HfSiN2O in No. 8 was studied in SevenNet-0 (machine-learned potential), where its K0 equals 105 GPa. Within r2SCAN, SnGe in No. 186 is found to have a K0 of 56 GPa. stishovite (SiO2) in P42/mnm was studied in r2SCAN, where its K0 equals 310 GPa. Experimentally, it has a bulk modulus of 313 GPa (rutile type, single crystal, single-crystal XRD compression). Within PBEsol, fcc cobalt metal is found to have a K0 of 246 GPa. In the lab, it shows a bulk modulus of 182 GPa (300 K). Within PBEsol, ZrHfS4 in No. 119 is found to have a K0 of 57 GPa. Within PET-OMAD-S (machine-learned potential), La3Ge2N3O4 in No. 119 is found to have a K0 of 202 GPa. HfCoSi in F-43m was studied in PBEsol, where its K0 equals 166 GPa. Within SevenNet-l3i5 (machine-learned potential), GeC3O8 in C2 is found to have a K0 of 83 GPa. Within PBE, PtRuZrSi2 in No. 119 is found to have a K0 of 193 GPa. Within PBEsol, hafnium(III) nitride in No. 225 (using the TiN cell parameters) is found to have a K0 of 637 GPa. In experiments on unstrained HfN (rock salt, Fm-3m), the bulk modulus is 306 GPa (from single-crystal elastic constants). Cd5Se4Te in I-4m2 was studied in Stillinger-Weber (force field), where its K0 equals 50 GPa. Ti2LiYO6 in No. 31 was studied in SevenNet-0 (machine-learned potential), where its K0 equals 127 GPa. rock-salt LaP in Fm-3m was studied in PBE, where its K0 equals 73 GPa. As measured, it has a bulk modulus of 67 GPa. Within PET-MAD-S 1.6 (machine-learned potential), Cd2ZnNa6 in No. 12 is found to have a K0 of 15 GPa. Within PBE, bcc wolfram is found to have a K0 of 305 GPa. In the lab, W (Im-3m) shows a bulk modulus of 323.2 GPa (300 K). Within PBE+D3(BJ), AgSbI4 in No. 156 is found to have a K0 of 30 GPa. Within PBEsol, Pb7S5Te2 in No. 12 is found to have a K0 of 53 GPa. Ni4Zr4GeSi3 in No. 6 was studied in MACE-MPA-0 (machine-learned potential), where its K0 equals 154 GPa. Within PBE, Ag3Fe in No. 221 (remark: not the ground state) is found to have a K0 of 98 GPa. AlGaCu2O4 in No. 164 was studied in PBEsol, where its K0 equals 174 GPa. Ga3As2Sb in No. 119 was studied in PET-OMAD-S (machine-learned potential), where its K0 equals 57 GPa. Within SevenNet-l3i5 (machine-learned potential), In4P2AsSb in No. 25 is found to have a K0 of 47 GPa. Within SevenNet-l3i5 (machine-learned potential), Al2Mg3S6 in No. 146 is found to have a K0 of 38 GPa. Within LDA, InGa2As3 in I-4m2 is found to have a K0 of 66 GPa. tungstia in No. 221 was studied in PET-MAD-S 1.6 (machine-learned potential), where its K0 equals 220 GPa. When WO3 (P21/c) is measured, the bulk modulus is 27 GPa. LuGaO3 in No. 148 was studied in r²SCAN+D4, where its K0 equals 195 GPa. Within PBEsol, Ga2InSbAs2 in P3m1 is found to have a K0 of 55 GPa. PbZnSSe in P4/mmm was studied in PBEsol, where its K0 equals 63 GPa. Within GFN1-xTB (tight binding), Nb4Se3 in No. 166 is found to have a K0 of 48 GPa. Within PET-OMat-S (machine-learned potential), In3BP4 in No. 6 is found to have a K0 of 67 GPa. HfGe2SiO8 in No. 35 was studied in PBEsol, where its K0 equals 237 GPa. HfZrGeTiO8 in I-4 was studied in SevenNet-0+D3(BJ) (machine-learned potential), where its K0 equals 211 GPa.